First-principles data

* Ba₄CuN₃ [P2₁/c]: r²SCAN+rVV10 enthalpy of formation -0.56 eV/atom
* Ta₃Ru₄ [R3̄]: r2SCAN crystallographic density Dx 14.53 g/cc, energy above the convex hull of competing phases 81 meV per atom, E_coh per atom 7.35 eV/atom, DOS(EF) 0.77 per eV per atom
* Sc₂Si [I4/mcm]: r2SCAN total magnetic moment per atom 0.60 μ_B/atom
* TiSiOF₆ [P2₁/c]: r²SCAN+rVV10 atomic volume 12.7 Å³ per atom
* Mg₂AlCr₂F₁₅ [P1]: r²SCAN+U atomic volume 12.9 Å³ per atom
* ZrSn₂O₄ [I4/mmm]: HSE06 calculated smallest direct gap 1.76 eV, calculated E_gap with SO coupling 1.46 eV
* Ti₅Fe₂C₅Sb [P4/mmm]: PBEsol calculated energy band gap 0.00 eV
* CuAlW₂N₄ [Pnnm]: r2SCAN atomic volume 9.4 Å³ per atom
* orthorhombic molybdenum digermanide: PBEsol+DMFT at 600 K with a fixed double counting, paramagnetic energy gap from paramagnetic DMFT 0.0 eV, mass renormalisation factor within DMFT 1.10, DMFT Sommerfeld coefficient per mole of formula units 1.1 mJ/(mol K²), largest instantaneous local magnetic moment along one axis from DMFT 1.72 Bohr magnetons, largest screened local moment along one axis from paramagnetic DMFT 0.00 Bohr magnetons; vs measured: MoGe2 (phase not stated): band gap = 0 eV (metallic, no gap)
* GeSi₃ [C2/m]: r2SCAN enthalpy of formation 0.01 eV/atom
* Ta₃Pt₅Sb₅ [C2]: r2SCAN atomic volume 23.0 Å³ per atom
* Ni2Cr2Se5 [C2/m]: r²SCAN+rVV10 enthalpy of formation -0.60 eV/atom
* LiSiBO4 [I-4]: r2SCAN enthalpy of formation -2.70 eV/atom
* HfNbWFe3 [R3m], double counting: fixed, bands: r2scan, kelvin: 600: r²SCAN+DMFT at 600 K with a fixed double counting magnetic-ion character at the poorer band edge in DMFT, set to 0 if gapless or if a wide band determines the gap 0.00 %
* Sr₃O₂ [Pmmn]: r2SCAN crystallographic density Dx 4.09 g/cc, energy above the convex hull of competing phases 48 meV per atom, E_coh per atom 4.55 eV/atom, DOS(EF) 0.24 per eV per atom
* CaHf₅Pd [Pmma]: r2SCAN atomic volume 22.2 Å³ per atom
* Rb₄AgAu₃ [Im3̄m]: r2SCAN crystallographic density Dx 6.14 g/cc, energy above the convex hull of competing phases 66 meV per atom, E_coh per atom 2.20 eV/atom, DOS(EF) 0.01 per eV per atom
* BaCrMoTe₄ [P1̄]: r2SCAN enthalpy of formation -0.81 eV/atom
* MgZnScAlS5 [P3m1]: optB86b-vdW crystallographic density Dx 2.95 g/cc, energy above the convex hull of competing phases 81 meV per atom
* Zn4Ge4SbAs7 [F-43m]: r2SCAN atomic volume 23.6 Å³ per atom
* Nb2Se [C2/m]: r2SCAN atomic volume 18.8 Å³ per atom; vs measured: volume = 18.51 Å³/atom (diffraction)
* Cr2Mo4O9 [P-3c1]: HSE06 maximum atomic magnetic moment μ_max 2.38 Bohr magnetons, volume magnetization μ0M 0.00 T
* HfNb₂Fe₆Sn₃ [Immm], double counting: fixed, bands: pbesol, kelvin: 600: PBEsol+DMFT at 600 K with a fixed double counting magnetic-ion character at the poorer band edge in DMFT, set to 0 if gapless or if a wide band determines the gap 0.00 %
* Ca₂RuO₅ [P2₁2₁2₁]: r2SCAN maximum atomic magnetic moment μ_max 0.91 Bohr magnetons, volume magnetization μ0M 0.00 T, lowest energy among non-FM spin configurations, referenced to FM -5 meV per magnetic atom
* CoNi₅GeTe₂ [I4mm]: r2SCAN enthalpy of formation -0.13 eV/atom
* Ta₄CuC [C2/m]: r2SCAN total magnetic moment per atom 0.00 μ_B/atom
* TaVPt6 [P4/mmm], double counting: fixed, bands: pbesol, kelvin: 600: PBEsol+DMFT at 600 K with a fixed double counting, paramagnetic energy gap from paramagnetic DMFT 0.0 eV, mass renormalisation factor within DMFT 1.40, DMFT Sommerfeld coefficient per mole of formula units 18.2 mJ/(mol K²), largest screened local moment along one axis from paramagnetic DMFT 0.81 Bohr magnetons, largest instantaneous local magnetic moment along one axis from DMFT 2.03 Bohr magnetons
* NiGe₃ [Pnma]: r2SCAN enthalpy of formation 0.12 eV/atom
* Ruddlesden-Popper Sr2HfO4 [I4/mmm]: PBE0 calculated energy band gap 6.03 eV
* YAu₃O₃ [I4₁32]: r2SCAN atomic volume 20.1 Å³ per atom
* ZrTa₂C₂ [Cm], spin-restricted: r2SCAN atomic volume 13.7 Å³ per atom
* NbSn₂Bi [P4/nmm]: r²SCAN+rVV10 atomic volume 27.6 Å³ per atom